Y2IrNi (space group Fm-3m) | optB88-vdW | density of states within about 0.4 eV of the Fermi level: 0.545 states/eV per atom
lead(IV) sulfide (space group Pa-3) | PBEsol | formation energy: -0.31 eV/atom
mercury telluride (space group P3221), molybdenum replacing mercury, 1/12 substitution | r2SCAN (remark: doubtful: the moment doesn't fit the electron count, so bands are partly filled on this k-mesh) | theoretical widest gap near the Fermi level: 0.369 eV | theoretical gap between filled and empty levels: 0.000 eV [observed: undoped HgTe (F-43m): band gap = 0 eV (a semimetal, at an unstated temperature)]
Ru2Ir (space group P-3m1), (10-10) surface plane, slab thickness = 9.4 Å | r2SCAN | work function: 5.01 eV
Mn2Zr2CGe2 (space group I4/mmm), (100) surface plane, slab thickness = 5.7 Å | HSE06 | density of states within about 0.2 eV of the Fermi level: 0.371 states/eV per atom | spin polarisation near the Fermi level: -23.31 % | largest spin moment on one atom: 3.967 μB
Cs4Cu2SbBi (space group Amm2), neutral Cs vacancy (16-fold site), 32-atom cell | r²SCAN+D3(BJ) | net spin moment of the cell: 0.979 μB | largest spin moment on one atom: 0.049 μB
NiZnAs (space group F-43m), aluminum replacing zinc, 1/8 substitution | r2SCAN | lattice constant a: 5.615 Å | mean distance from the doped site to its 4 nearest neighbours: 2.395 Å | change in volume per atom: 0.100 %
FeW3 (space group Fm-3m) | rVV10 | magnetic moment: 0.44 μB/atom
In2Ga3As3Sb2 (space group Imm2), (100) surface, 6.3 Å film | r2SCAN | mean distance to the nearest neighbour: 2.533 Å | distance between the film's outermost nuclei: 5.011 Å | shortest distance between two atoms: 2.430 Å
V8Rh (space group I4/mmm), neutral missing vanadium atom (next to 2 Rh and 6 V), Rh-rich limit, 27-atom supercell | vdW-DF3-opt2 (remark: doubtful: it includes the strain energy of another functional's geometry) | formation energy: 2.77 eV
SnSi7Ge8 (space group P3m1), neutral tin antisite on the silicon site (site 1 of 3), 32-atom simulation cell | rev-vdW-DF2 | theoretical gap between filled and empty levels: 0.034 eV
CaY2In9 (space group P4/mmm), tin replacing indium (site 1 of 4), 1/18 substitution | r²SCAN+SOC | substitution energy: 0.12 eV
V8W (space group I4/mmm), (101) surface plane, slab thickness = 11.3 Å | HSE06 (remark: doubtful: it includes the strain energy of another functional's geometry) | surface energy: 2.75 J/m2
La2Y3 (space group R-3m), (0001) surface plane, slab thickness = 14.5 Å | BEEF-vdW | surface energy: 1.08 J/m2
MgHg2Te3 (space group Cm), Se substituting for Te (next to 2 Hg and 2 Mg), 1 in 18 | HSE06 | theoretical widest gap near the Fermi level: 1.035 eV | theoretical gap between filled and empty levels: 1.035 eV
Rh5Pt2 (space group I4/mmm) | HSE12s | density of states within about 0.4 eV of the Fermi level: 0.955 states/eV per atom
Heusler NbCo2Al (space group Fm-3m), silver replacing niobium, 1/8 substitution | r2SCAN | lattice constant a: 5.924 Å | mean distance from the doped site to its 8 nearest neighbours: 2.633 Å | change in volume per atom: -0.328 %
LaPtPdIn (space group P63mc), (10-10) surface plane, slab thickness = 8.0 Å | r²SCAN+SOC | work function: 3.44 eV
Ti8Nb (space group I4/mmm), (001) surface plane, slab thickness = 6.0 Å | r2SCAN | work function: 3.95 eV
Cu3Au-type NbIr3, aluminum replacing niobium, 1/8 substitution | r2SCAN | lattice constant a: 3.891 Å | mean distance from the doped site to its 12 nearest neighbours: 2.752 Å | change in volume per atom: -0.644 %
FeAl (space group Pm-3m), Pd substituting for Al, 1 in 16 | LDA | density of states within about 0.4 eV of the Fermi level: 1.254 states/eV per atom | spin polarisation near the Fermi level: -41.47 % | net spin moment of the cell: 9.358 μB | largest spin moment on one atom: 0.704 μB
Li2BaGeO4 (space group I-42m), (100) surface plane, slab thickness = 10.8 Å | r²SCAN+D3(BJ)-ATM | ionization potential: 6.03 eV
BaCaCdSb2 (space group Cmc21), (100) surface plane, slab thickness = 9.4 Å | LDA | ionization potential: 4.01 eV
Sb2AsS2 (space group C2/m), Fe substituting for Sb (3-fold site), 1 in 12 | r²SCAN+rVV10 | substitution energy: 1.68 eV
SrMgPdZn (space group R3m), potassium replacing strontium, 1/13 substitution | PBEsol | density of states within about 0.4 eV of the Fermi level: 0.483 states/eV per atom
ScRh2Ni (space group P4/mmm), platinum replacing nickel, 1/8 substitution | r2SCAN | lattice constant a: 3.915 Å | lattice constant c: 3.698 Å | mean distance from the doped site to its 12 nearest neighbours: 2.754 Å | change in volume per atom: 1.047 %
FrCdP (space group P4/nmm), (100) surface plane, slab thickness = 9.0 Å | N12-SX | theoretical band gap: 0.84 eV
hafnium disilicide, (0001) slab, thickness ≈ 11 Å, Zr substituted for the outermost Hf | HSE06 (remark: doubtful) | density of states within about 0.2 eV of the Fermi level: 0.293 states/eV per atom
NpOI (space group P4/nmm) | MACE-MPA-0 (machine-learned potential) (remark: doubtful: it includes the strain energy of another functional's geometry) | formation energy: -2.26 eV/atom
LuPd2Si2 (space group I4/mmm) | PBEsol | density of states within about 0.4 eV of the Fermi level: 0.489 states/eV per atom
Mg3Si2 (space group P43212) | HSE12s | theoretical band gap: 0.00 eV
Ga2Al6N7P (space group P3m1), neutral aluminum antisite on the gallium site (next to 4 N), 48-atom simulation cell | r2SCAN | mean outward shift of the defect site's first shell of neighbours: -0.055 Å | largest shift of a host atom: 0.057 Å